Within DFT (r2SCAN), CaMgCoH6 (space group P4/nmm) is found to have a V/N of 8.2 Å³ per atom. Within HSEsol, SrZn(CN2)2 (space group Ccce) is found to have a V/N of 12.5 Å³ per atom. Ga2O3 (space group Cmc21) was studied in DFT (r2SCAN), where its V/N equals 14.3 Å³ per atom. Measurements on Ga2O3 (C2/m) find a volume of 10.44 Å³/atom (273 K, diffraction). Within DFT (r2SCAN), Ta3Ru (space group Fm-3m) is found to have a V/N of 16.6 Å³ per atom. Ge7SiO16 (space group Immm) was studied in hybrid DFT (HSE06), where its V/N equals 9.1 Å³ per atom. Within r2SCAN+rVV10, Ca3SiO4I2 (space group P-1) is found to have a V/N of 20.0 Å³ per atom. Within DFT (r2SCAN), LiBeSiAsSe2 (space group C2221) is found to have a V/N of 20.3 Å³ per atom. Within DFT (r2SCAN), Al7O3(PO4)5 (space group C2) is found to have a V/N of 12.8 Å³ per atom. Within DFT (r2SCAN), AgNbO3 (space group R-3) is found to have a V/N of 13.5 Å³ per atom. In the lab, AgNbO3 (Pbcm) shows a volume of 12.15 Å³/atom (292 K, diffraction). Within r2SCAN+rVV10, YAg3Se3 (space group P-1) is found to have a V/N of 23.6 Å³ per atom. Within r2SCAN+rVV10, LiBO2 (space group P21/c) is found to have a V/N of 9.1 Å³ per atom. Experimentally, it has a volume of 9.26 Å³/atom (diffraction). Na3IrB (space group P1) was studied in DFT (r2SCAN), where its V/N equals 23.4 Å³ per atom. Within DFT (r2SCAN), Lu4GeAs3 (space group Pm-3m) is found to have a V/N of 22.9 Å³ per atom. Within r2SCAN+U, CuO (space group I41/acd) is found to have a V/N of 9.7 Å³ per atom. Experimentally, CuO (C2/c) has a volume of 10.13 Å³/atom (diffraction). NaGaAs4 (space group Pnma) was studied in r2SCAN+rVV10, where its V/N equals 23.2 Å³ per atom. Within optB86b-vdW, Rb3O (space group P-3m1) is found to have a V/N of 43.4 Å³ per atom.